| Crystal | Symmetry | System | Method | Remark | Result | experiment |
|---|---|---|---|---|---|---|
| TaP | P-6m2, No. 187 | - | DFT (PBE) | - | density 11.05 g/cm³; mean distance to the nearest neighbour 2.541 Å; lattice constant a 3.320 Å; lattice constant c 3.336 Å; mean distance from the Ta site to its 6 nearest neighbours 2.541 Å | TaP (I41md): density 11.1 g/cm³ |
| Hf$_2$Si$_3$C$_4$Ge | R3m, No. 160 | - | rev-vdW-DF2 | - | density 6.833 g/cm³; mean distance to the nearest neighbour 2.006 Å; lattice constant a 3.176 Å; lattice constant c 46.89 Å; mean distance from the Hf site to its first shell of neighbours 2.131 Å | - |
| CoMn$_3$B$_4$ | Pm, No. 6 | - | DFT (PBEsol) | - | density 6.974 g/cm³; mean distance to the nearest neighbour 1.968 Å; lattice constant a 4.023 Å; lattice constant b 2.992 Å; lattice constant c 5.281 Å; β of the conventional cell 90.33 ° | - |
| alpha-GeSe | Pnma, No. 62 | - | rev-vdW-DF2 | - | density 5.359 g/cm³; mean distance to the nearest neighbour 2.588 Å; lattice constant a 11.02 Å; lattice constant b 3.893 Å; lattice constant c 4.381 Å; mean distance from the Se site to its 3 nearest neighbours 2.604 Å | density 5.6 g/cm³ (orthorhombic, 298 K), a = 10.79, b = 3.82, c = 4.38 Å (diffraction, on the paper's own axes) |
| WZrN$_2$ | P-3m1, No. 164 | - | DFT (PBEsol) | - | density 11.56 g/cm³; mean distance to the nearest neighbour 2.208 Å; lattice constant a 2.922 Å; lattice constant c 5.890 Å; mean distance from the W site to its 6 nearest neighbours 2.176 Å | - |
| AlCuCs$_2$I$_6$ | P4/mmm, No. 123 | - | DFT (PBE) | - | density 4.738 g/cm³; mean distance to the nearest neighbour 3.056 Å; lattice constant a 5.732 Å; lattice constant c 11.92 Å; mean distance from the I site to its first shell of neighbours 2.840 Å | - |
| Co | Im-3m, No. 229 | - | DFT (PBE) | - | density 8.770 g/cm³; mean distance to the nearest neighbour 2.438 Å; lattice constant a 2.815 Å; mean distance from the Co site to its 8 nearest neighbours 2.438 Å | a = 2.82 Å (bcc); Co (α, hcp, P63/mmc): density 8.9 g/cm³ (293 K) |
| CuBiO2 | Pnma | - | DFT (PBEsol) | - | density 8.835 g/cm³; mean distance to the nearest neighbour 2.070 Å; lattice constant a 5.300 Å; lattice constant b 3.556 Å; lattice constant c 12.14 Å; mean distance from the O site to its first shell of neighbours 2.084 Å | - |
| Pt$_2$CoFe | F-43m, No. 216 | - | DFT (PBE) | - | density 14.81 g/cm³; mean distance to the nearest neighbour 2.640 Å; lattice constant a 6.096 Å; mean distance from the Pt site to its 8 nearest neighbours 2.640 Å | - |
| Al$_3$BN$_4$ | P-43m, No. 215 | +1.2% biaxial strain in the (001) plane | DFT (PBEsol) | - | density 3.284 g/cm³; mean distance to the nearest neighbour 1.743 Å; shortest distance from B to its first shell of neighbours 1.656 Å; longest distance from B to its first shell of neighbours 1.656 Å; strain normal to the (001) plane -1.210 % | - |
| Pt$_3$FeMn$_2$ | Cmmm, No. 65 | - | DFT-LDA | - | density 15.88 g/cm³; mean distance to the nearest neighbour 2.612 Å; lattice constant a 3.782 Å; lattice constant b 11.33 Å; lattice constant c 3.663 Å; mean distance from the Pt site to its 12 nearest neighbours 2.646 Å | - |
| Nb$_2$WZrHfN$_5$ | Imm2, No. 44 | - | DFT (PBE) | - | density 10.56 g/cm³; mean distance to the nearest neighbour 2.193 Å; lattice constant a 3.128 Å; lattice constant b 4.414 Å; lattice constant c 16.16 Å; mean distance from the W site to its 6 nearest neighbours 2.226 Å | - |
| ZnNi$_3$O$_4$ | Pm-3n, No. 223 | - | DFT (PBE) | - | density 6.604 g/cm³; mean distance to the nearest neighbour 1.947 Å; lattice constant a 5.356 Å; mean distance from the Ni site to its 4 nearest neighbours 1.894 Å | - |
| Mg$_4$CdS$_5$ | R3m, No. 160 | - | DFT (PBEsol) | - | density 2.673 g/cm³; mean distance to the nearest neighbour 2.453 Å; lattice constant a 4.029 Å; lattice constant c 49.05 Å; mean distance from the Mg site to its 4 nearest neighbours 2.451 Å | - |
| AlGa$_3$In$_2$P$_6$ | P3m1, No. 156 | - | DFT (PBEsol) | - | density 4.126 g/cm³; mean distance to the nearest neighbour 2.388 Å; lattice constant a 3.937 Å; lattice constant c 19.53 Å; mean distance from the P site to its 4 nearest neighbours 2.423 Å | - |
| Co$_6$NiMn | P4/mmm, No. 123 | - | DFT-LDA | doubtful | density 9.826 g/cm³; mean distance to the nearest neighbour 2.401 Å; lattice constant a 3.406 Å; lattice constant c 6.807 Å; mean distance from the Ni site to its 12 nearest neighbours 2.414 Å | - |